FeTi2S4 (space group C2/m), (001) surface, 15.0 Å film / DFT (LDA) (remark: doubtful) / average nearest-neighbour interatomic distance 2.261 angstrom / vertical distance between the film's topmost and bottommost nuclei 14.46 angstrom / shortest interatomic distance d_min 2.205 angstrom
Li3N (space group P6/mmm), biaxially strained by +1% in the (0001) plane / DFT-PBE / lattice parameter a 3.671 angstrom / unit-cell parameter c 3.861 angstrom [experiment: unstrained Li3N (P6/mmm): a = 3.648, c = 3.875 Å (293 K, powder X-ray diffraction)]